## MoN2V [P-3m1, trigonal], under biaxial strain of +3% in the (0001) plane
DFT-PBEsol results
volume: 9.5 Å^3/atom

## CdCe2PbPt2 [Cm, monoclinic], (001) biaxial strain, ε∥ = +4.5%, ε⊥ = 0
DFT-PBE results
remark: doubtful: the average over energy may be far from the value at the Fermi level itself, and can even change the other way
DOS within ~0.2 eV of EF: 2.355 states/eV per atom
spin polarisation near the Fermi level: 71.25 %

## tavorite FeHLiO5P, FM ordering
DFT-PBE results
total magnetic moment per atom: 0.56 μ_B/atom

## cuprite (dicopper oxide), at p = 2 GPa
DFT (LDA) results
calculated lowest direct band-gap energy E_dir: 0.574 eV
measured: Cu2O (Pn-3m) at ambient pressure: band gap 2.0 eV (bulk)

## LiAlZr2O6 [Pmm2]
SevenNet-l3i5 (machine-learned potential) results
minimum optical phonon frequency ω_min at the Γ point (imaginary modes negative): -281.0 1/cm

## O6RuSnSr2 [Fm-3m, cubic]
MACE-MPA-0 (machine-learned potential) results
volume: 13.3 Å^3/atom

## FeZr2 [I4/mcm, tetragonal]
PET-OMat-S (machine-learned potential) results
volume: 18.7 Å^3/atom
measured: volume 19.01 Å³/atom (diffraction)

## As2In4PSb [R3m, rhombohedral]
DFT-PBEsol results
volume: 29.0 Å^3/atom

## AuHg3 [P63/mmc]
PBE+D4 results
remark: doubtful
DOS within ~0.2 eV of EF: 0.342 states/eV per atom

## BiI6Na2Rb [Fm-3m, cubic]
DFT-PBEsol results
remark: doubtful
hole effective mass mh* harmonically averaged over directions: 1.384 mₑ

## HfO8Ti2V [Pmmm, orthorhombic]
DFT-r2SCAN results
remark: doubtful: it includes the strain energy of another functional's geometry
formation energy per atom: -3.27 eV/atom

## SiGe [R-3m], +0.75% biaxial strain in the (0001) plane
LAK results
hole effective mass mh* harmonically averaged over directions: 0.145 mₑ

## lanthanum aluminum oxide (LaAlO3) [I4/mcm, tetragonal], under biaxial strain of +1% in the (001) plane
DFT-PBE results
volume: 11.3 Å^3/atom
measured: unstrained LaAlO3 (Pm-3m): volume 11.08 Å³/atom (diffraction)

## C7Si [P-43m, cubic], (001) biaxial strain, ε∥ = +2.4%, ε⊥ = 0
MEAM (force field) results
strain energy per atom: 10.33 meV per atom
mean in-plane stress σ∥ (positive = tensile): 11.10 GPa

## Sr3SnTi2O9 [P4/mmm]
DFT (LDA) results
remark: doubtful: it includes the strain energy of another functional's geometry
formation energy per atom: -3.23 eV/atom

## tantalum(V) oxide (Ta2O5) [Cmmm, orthorhombic]
optB88-vdW results
calculated band-gap energy: 2.18 eV
measured: Ta2O5 (phase not stated): band gap 4.1 eV (approximate value)

## Ga3ScO6 [R-3], R-3 order with 50% unlike pairs
DFT-PBE results
volume: 10.5 Å^3/atom

## GaIn2Sb3 [Cc, monoclinic]
SevenNet-0 (machine-learned potential) results
remark: without LO-TO splitting
ω_max(Γ): 171 1/cm

## aluminum orthotantalate (AlTaO4) [C2/m, monoclinic], -2.25% [010] uniaxial strain
DFT-r2SCAN results
a-axis length: 12.25 angstrom
length of lattice vector b: 3.696 angstrom
lattice parameter c: 6.494 angstrom
D_calc: 6.458 g cm⁻³
mean nearest-neighbour distance: 1.855 angstrom
minimum first-shell coordination distance d_min of Ta: 1.811 angstrom
measured: AlTaO4 (C2/m): a = 12.135, b = 3.776, c = 6.449 Å (database entry for the structure in Z. Anorg. Allg. Chem. 596, on the paper's own axes); unstrained AlTaO4 (alumotantite, Pbcn): density 7.47 g/cm³

## FeGe2Mn [P6/mmm, hexagonal], under biaxial strain of -0.5% in the (0001) plane
PET-OMat-S (machine-learned potential) results
strain energy per atom: 0.773 meV per atom
mean in-plane stress σ∥ (positive = tensile): -1.670 GPa

## Ge2SbScTe5 [P3m1], +3.6% biaxial strain in the (0001) plane
rVV10 results
strain energy per atom: 17.21 meV per atom
mean in-plane stress σ∥ (positive = tensile): 2.528 GPa

## PbGe3Si2N8 [Pm]
MACE-MPA-0 (machine-learned potential) results
volume: 12.8 Å^3/atom

## BST 50/50 (BaSrTi2O6) [Fm-3m, cubic], -0.5% [110] uniaxial strain
rigid-ion Morse (force field) results
strain energy per atom: 0.239 meV per atom
uniaxial stress σ (positive in tension): -1.231 GPa

## BiNaSeTe [P3m1, trigonal], ordering with P3m1 symmetry, 17% of pairs unlike
DFT (LDA) results
remark: doubtful: it includes the strain energy of another functional's geometry
energy measured from that of the P3m1 ordering with an unlike-pair fraction of 33%: -2.500 meV per atom

## wurtzite indium mononitride
DFT-r2SCAN results
remark: doubtful: so small a gap may close between the k-points
calculated band-gap energy: 0.07 eV
measured: band gap 0.7 eV (photoluminescence)

## In2AlSb3 [P-3m1]
DFT-r2SCAN results
formation energy per atom: -0.02 eV/atom

## GeN8Sn5 [F-43m, cubic], -3% [001] uniaxial strain
DFT-r2SCAN results
remark: doubtful
hole effective mass mh* harmonically averaged over directions: 0.758 mₑ

## Ag3In3Li2 [Cm, monoclinic]
DFT (LDA) results
calculated band-gap energy: 0.00 eV

## MoReSe4, sheet
DFT-PBEsol results
mean nearest-neighbour distance: 2.500 angstrom
vertical height h between the lowest and highest atoms: 3.583 angstrom
a-axis length: 3.188 angstrom
length of lattice vector b: 5.671 angstrom
⟨d⟩ from the Se site to its 3 NNs: 2.522 angstrom

## sinoite (disilicon dinitride oxide), +2.4% [100] uniaxial strain
DFT-PBE results
conduction-band effective mass: 0.47 mₑ

## CaGa2Zn2 [P4/nmm, tetragonal]
DFT-PBE results
formation energy per atom: -0.34 eV/atom

## As4BaO12Sr [P2/m, monoclinic]
MACE-MPA-0 (machine-learned potential) results
minimum optical phonon frequency ω_min at the Γ point (imaginary modes negative): 66.65 1/cm